Simulation summary

Ni4TiAl3 [Im-3m], on the lattice of Ni4Al3Sn / PBEsol / mean nearest-neighbour distance 2.542 angstrom / avg. NN distance at the Ti site (8 neighbors) 2.542 angstrom
orthorhombic PbMn2Sb3O8 [Ama2] / PBE+U / maximum site-projected spin moment 4.590 μ_B
rhombohedral AlBiO3 [R3m] / PBEsol / average volume per atom 11 Å3/atom
CoRuSi4 [P4/mmm] / SevenNet-0 (machine-learned potential) / average volume per atom 14 Å3/atom
rhombohedral AlCuAg [R3m] / PET-OMAD-S (machine-learned potential) / lowest q = 0 optical phonon frequency ν_opt (minus sign if imaginary) 89.96 cm-1
rock-salt InN [Fm-3m] / GFN1-xTB (tight binding) (remark: without LO-TO splitting) / highest optical phonon frequency at Γ 256 cm-1; vs experiment: InN (F-43m): highest zone-centre phonon 457 cm⁻¹ (film, Raman scattering)
monoclinic Zn4Cd3MgO8 [Pm], ε = +2.25% along [001], all other strain components zero / PBE / effective mass of electrons 0.11 m_e
bismuth trichloride, free-standing 2D crystal / HSE06 / IP 8.5 eV
cubic V6SiAs [Pm-3] / PBE / average volume per atom 13 Å3/atom
tetragonal Co2RuIr [P4/mmm], with the lattice vectors of TaRuCo2 / LDA (VWN) / magnetic moment per atom 0.5 μB/atom
Na2GeO3 [Cmc21], -1.5% biaxial strain in the (001) plane / vdW-DF-cx / calculated minimum vertical band gap 3.588 eV
monoclinic scandium(III) telluride [C2/c], under biaxial strain of +3% in the (001) plane / PBEsol / calculated bandgap energy 0.0 eV